We ran the study of adsorption in HSE06+D4 (starting from r2SCAN's structures) on a (100) slab of Cu1 In1 S4 Si1 (I4̄) (remark: at this coverage) and found that its adsorption energy of H by HSE06+D4 is 0.67 eV. We ran r²SCAN on Y2ZnS4 (Fd-3m) and found that its density is 3.73 g/cm³, its energy above competing phases is 58 meV/atom and its cohesive energy is 5.01 eV/atom. We ran r²SCAN on Cr3 Ni12 Zn1 (P4/mmm) and found that its bulk modulus is 186 GPa. We ran the study of adsorption in BEEF-vdW (on RPBE's structures) on the (10-14) surface of Ni3Si4 (R-3m) and found that its spread of the adsorption energy of H over BEEF-vdW's ensemble is 0.07 eV, its spread of the adsorption energy of S over BEEF-vdW's ensemble is 0.18 eV and its spread of the adsorption energy of H less that of S over BEEF-vdW's ensemble is 0.19 eV. When Li23 Na1 Nb8 O32 (Cm) is calculated with HSE06, the volume is 9.4 Å³ per atom. We ran r²SCAN on the neutral nitrogen vacancy in Ga1 N2 V3 (P6₃/mmc) and found that its change of the net moment by a vacancy is 0.00 μB. When Mg1 O1 (Fm3̄m) is calculated with r2SCAN+rVV10, the volume is 9.2 Å³ per atom. As measured, it has a volume of 9.35 Å³/atom (300 K, diffraction). We ran the study of adsorption in HSE06 (starting from r2SCAN's structures) on a (110) slab of L21 Ni₂CuSn and found that its adsorption energy of O by HSE06 is 1.05 eV, its adsorption energy of N by HSE06 is 0.83 eV and its adsorption energy of N less that of O by HSE06 is -0.22 eV. We ran r²SCAN on Gd1 Ru2 Si1 (Cmcm) and found that its elongation of the equilibrium shape is 1.18, its flatness of the equilibrium shape is 1.03, its mean surface energy of the equilibrium shape is 1.84 J/m² and its formation energy of a 5 nm particle is -0.383 eV per atom. When a (101) slab of Ga7 Li1 Sr2 (P4̄m2) is calculated with r²SCAN, the surface energy is 0.86 J/m². We ran r²SCAN on Ag2 Cd1 In2 S5 (I4̄2d) and found that its electronic permittivity by r2SCAN is 6.37. We ran r²SCAN on Ca1 S4 Tm2 (Pnma) (remark: 4f levels left out) and found that its theoretical band gap is 1.92 eV.